quartz-type GeO₂ by PBE -> volume per atom 14.4 Å³ per atom [experiment: volume 13.53 Å³/atom (diffraction)]